Computed values

Crystal & Symmetry & Theory & Result & experiment \\
\hline
rhombohedral Rh$_{6}$Nb$_{7}$ & R$\bar{3}$m & DFT (r2SCAN) & enthalpy of formation -0.41 eV per atom & - \\
hexagonal VCsBr$_{3}$ & P6$_{3}$/mmc & r²SCAN+rVV10 & atomic volume 30.6 Å3/atom & volume = 31.36 Å³/atom (diffraction) \\
rhombohedral CrMn$_{2}$SbO$_{6}$ & R3 & r²SCAN+U & net magnetic moment μ 0.00 μB per atom & - \\
tetragonal Pt$_{3}$Ir$_{4}$Os$_{4}$Ta$_{5}$ & P$\bar{4}$2m & DFT-PBE & atomic volume 15.5 Å3/atom & - \\
orthorhombic TaSe$_{2}$ (tantalum diselenide) & Pnma & DFT-PBE & enthalpy of formation -0.40 eV per atom & - \\
trigonal CuYLi$_{2}$As$_{2}$ & P3m1 & DFT-PBE & net magnetic moment μ 0.00 μB per atom & - \\
UNi2 & P63/mmc & DFT (r2SCAN) & modulus of rigidity (G) 54 GPa; modulus of elasticity in tension 146 GPa & - \\
monoclinic Ni$_{2}$P$_{2}$O$_{7}$ (nickel(II) pyrophosphate) & C2/m & r²SCAN+U & volumetric mass density 4.18 g/cc & density = 4.1698 g/cm³ (β, single crystal, 853 K, X-ray density, high-temperature Weissenberg X-ray) \\